First-principles data

1. (110) LiAg2Ga surface (Fm-3m, no. 225), 6.6 Å film: PBE work function 3.89 eV
2. VWSi4 (C2/m), (110) surface, 11.7 Å film: LDA work function 5.13 eV
3. (001) gamma-TiCu surface, 17.5 Å film: LDA work function 4.35 eV
4. (110) ordered Hf0.5Ti0.5N surface (P4/mmm, no. 123), 8.8 Å film: PBEsol work function 2.38 eV
5. (10-10) ZrTa2C3 surface (P-3m1, no. 164), 8.3 Å film: PBE work function 4.59 eV
6. WReS4 (C2/m, no. 12), isolated sheet, 2 layers: LDA work function 4.50 eV
7. (11-20) Au3AgIn surface (P3m1, no. 156), 4.6 Å film: PBE work function 4.72 eV
8. C (carbon) (R-3m, no. 166), isolated sheet, 2 layers: rev-vdW-DF2 (remark: doubtful) work function 4.43 eV; vs lab value: C (graphene, P63/mmc): work function = 4.6 eV (monolayer)
9. (11-20) GeSiC surface (P3m1, no. 156), 6.7 Å film: PBEsol work function 4.57 eV
10. ZrN (P63/mmc), (10-10) surface, 8.2 Å film: LDA work function 3.61 eV; vs lab value: ZrN (Fm-3m): work function = 3.9 eV
11. (001) Ta3Ge4Si2 surface (C2, no. 5), 6.7 Å film: PBEsol work function 4.36 eV
12. Nb2Mo3, thin film exposing the (100) face, about 13 Å thick ({211} on the underlying cubic axes), with Ta for the outermost Mo: PBE work function 3.80 eV
13. (11-20) Si2CGe surface (P3m1, no. 156), 5.2 Å film: PBE work function 4.93 eV
14. WC-type NbN (P-6m2), (11-20) surface, 10.2 Å film: optB88-vdW work function 4.36 eV; vs lab value: NbN (phase not stated): work function = 3.92 eV
15. (110) ordered Hf0.5Zr0.5C surface (P4/mmm, no. 123), 4.7 Å film: r2SCAN+SOC work function 2.92 eV
16. Cu (copper), (111) facet, 6.2 Å film: PBE work function 4.73 eV; vs lab value: work function = 4.94 eV (fcc, single crystal, (111) face, photoemission)
17. HfPdBi (I4mm), (110) surface, 11.9 Å film: r2SCAN+SOC work function 3.94 eV
18. TaIrTe4 (Pmn21), sheet, 1 layer: r2SCAN+D3(BJ) work function 4.50 eV
19. ThCr2Si2-type BaRh2As2 (I4/mmm), (101) surface, 11.5 Å film: LDA work function 4.07 eV
20. (010) B33 ZrNi surface, 4.9 Å film: r2SCAN work function 3.58 eV
21. (001) FeSi-type PtAl surface, 9.8 Å film: PBE work function 4.49 eV
22. (111) antifluorite diiridium phosphide surface, 16.1 Å film: LDA work function 4.71 eV
23. (100) TaWN2 surface (Imm2, no. 44), 7.3 Å film: PBE work function 4.56 eV
24. (010) Zr3WRu2Si3 surface (Amm2, no. 38), 11.9 Å film: PBE work function 3.92 eV